Computed values

DFT (PBEsol) run on orthorhombic Sc₅Ga₃N₈ (Immm, orthorhombic) (remark: doubtful) finished: static k value = 137.8
PET-OMat-S (machine-learned potential) run on monoclinic Cd₃HgSTe₃ (Pm, monoclinic), at 6 GPa (remark: without LO-TO splitting) finished: highest optical phonon frequency at Γ = 277 1/cm
DFT (r2SCAN) run on orthorhombic SrCaTi₂O₆ (Imm2, orthorhombic) finished: V/N = 11.6 Å3/atom
optB88-vdW run on rhombohedral CdGaSbTe (R3m, rhombohedral), biaxial ε∥ = +0.75%, (0001) plane finished: strain energy = 0.945 meV/atom, average in-plane normal stress (+ tensile, − compressive) = 0.542 GPa
DFT-LDA run on tetragonal Rb₂ZnSnTe₄ (I4̄2m, tetragonal) (remark: without LO-TO splitting) finished: highest optical phonon frequency at Γ = 199 1/cm
MACE-MPA-0 (machine-learned potential) run on trigonal In₄Bi (P3̄m1, trigonal), +0.8% uniaxial strain parallel to [11̄00] finished: softest optical mode frequency at q = 0 (negative if unstable) = 11.84 1/cm
PET-OMat-S+D3(BJ) (machine-learned potential) run on monoclinic ZrS₃ (P2₁/m, monoclinic), biaxial ε∥ = -2.4%, (001) plane finished: strain energy = 10.51 meV/atom, average in-plane normal stress (+ tensile, − compressive) = -3.581 GPa
DFT (PBEsol) run on monoclinic Hf₃ZrN₄Se₂ (Cm, monoclinic) finished: bulk modulus B = 166 GPa
PET-OMat-S (machine-learned potential) run on monoclinic InAl₄P₂Sb₃ (Cm, monoclinic) finished: V/N = 26.9 Å3/atom
DFT (PBEsol) run on orthorhombic Cs₂HfSe₃ (Cmcm, orthorhombic) finished: static k value = 11.9
DFT (PBEsol) run on CdTlGaSe2Te2 (C2) finished: softest optical mode frequency at q = 0 (negative if unstable) = 41.23 1/cm
DFT (r2SCAN) run on orthorhombic Ga₅PN₃Sb (Imm2, orthorhombic) finished: V/N = 15.8 Å3/atom
SG4 run on tetragonal Ba₂Al₄Si₃Ge (P4̄m2, tetragonal) finished: softest optical mode frequency at q = 0 (negative if unstable) = 67.32 1/cm
hybrid DFT (HSE06) run on tetragonal Hg₂SnGeAs₄ (I4̄, tetragonal) finished: calculated E_gap = 0.00 eV
DD-RSH-CAM run on Ba2CdO3 (P-3m1) finished: calculated E_gap = 3.97 eV
hybrid DFT (HSE06) run on rhombohedral HfSi₅C₆ (R3, rhombohedral), biaxial ε∥ = +1.5%, (0001) plane finished: calculated Eg (direct) = 3.030 eV
HSEsol run on rhombohedral CsIBr₂ (R3̄m, rhombohedral) finished: V/N = 38.6 Å3/atom
HISS run on orthorhombic Zr₂TeSe (Imma, orthorhombic) finished: V/N = 24.7 Å3/atom
hybrid DFT (HSE06) run on triclinic SiGe₃S₄Se₄ (P1, triclinic) finished: mean bond length at the Si site for 4-fold coordination = 2.208 Å
DFT (r2SCAN) run on SnSi7 (P-4m2), +0.5% biaxial strain in the (001) plane finished: strain energy = 0.549 meV/atom, average in-plane normal stress (+ tensile, − compressive) = 0.806 GPa
EV93 run on orthorhombic AsNbO₄ (Cmc2₁, orthorhombic) finished: calculated E_gap = 2.32 eV
vdW-DF3-opt1 run on tetragonal Hf₂RhCu₃ (P4mm, tetragonal), at 4 GPa finished: mean density of states in a window of roughly ±0.2 eV centred on EF = 0.495 states/eV per atom
PBEsol+SOC run on CrAg3Se4 (P-43m) finished: mean density of states in a window of roughly ±0.2 eV centred on EF = 0.527 states/eV per atom, max. atomic spin moment ms = 1.639 μB, magnitude of the largest atomic orbital magnetic moment = 0.017 μB
DFT (PBEsol) run on rhombohedral Ca₂BiBr (R3̄m, rhombohedral), keeping the Ca₂BiI lattice finished: calculated Eg (direct) = 0.521 eV
DFT (PBEsol) run on tetragonal HgZnSn₂Sb₄ (I4̄, tetragonal), applied [110]–[001] shear of +1.5% finished: softest optical mode frequency at q = 0 (negative if unstable) = 30.48 1/cm
LAK run on orthorhombic LaMg (Cmcm, orthorhombic) (remark: doubtful: it includes the strain energy of another functional's geometry) finished: formation enthalpy = 0.04 eV/atom; vs lab value: LaMg (ζ): formation enthalpy = -18 kJ/mol, or -0.0933 eV/atom
DFT (PBEsol) run on anhydrite (CaSO₄) finished: V/N = 12.6 Å3/atom; vs lab value: volume = 12.72 Å³/atom (diffraction)
DFT (PBEsol) run on chalcopyrite CdGeAs2 (I-42d), -3% uniaxial strain along [110] finished: strain energy = 5.686 meV/atom, σ (uniaxial, tension positive) = -2.416 GPa
mTASK run on trigonal InGa₇Se₆S₂ (P3m1, trigonal) finished: orientationally averaged effective hole mass (harmonic average) = 0.489 m0
HSE12s run on tetragonal AlNbO₄ (I4₁md, tetragonal), applied [001]–[100] shear of +2.25% finished: softest optical mode frequency at q = 0 (negative if unstable) = 96.58 1/cm
DFT (PBEsol) run on Ag3Te2 (P4mm) finished: second-order elastic constant C33 = 84.99 GPa, second-order elastic constant C44 = 7.68 GPa, directionally averaged bare plasma frequency = 3.576 eV, ħω_p,ab = 3.799 eV, Drude plasma frequency for light polarized along c = 3.083 eV, direction-averaged resistivity scaling figure of merit (ρ0λ) = 22.26 10⁻¹⁶ Ω m²
hybrid DFT (HSE06) run on tetragonal Ru₂Al₃ (I4/mmm, tetragonal), +2% uniaxial strain parallel to [100] finished: softest optical mode frequency at q = 0 (negative if unstable) = 145.5 1/cm